Experiment gives Co2MnAl (alloy, Pm-3m) a formation enthalpy of -110.4 kJ/mol (298 K, high-temperature direct synthesis calorimetry). According to DFT (r2SCAN), Co2MnAl (P4/mmm) has a formation energy of -0.32 eV/atom.
At the DFT-PBEsol level, a neutral Sr vacancy in SrPdGa3 (Cmcm) (Sr-rich) shows a formation energy of 3.48 eV.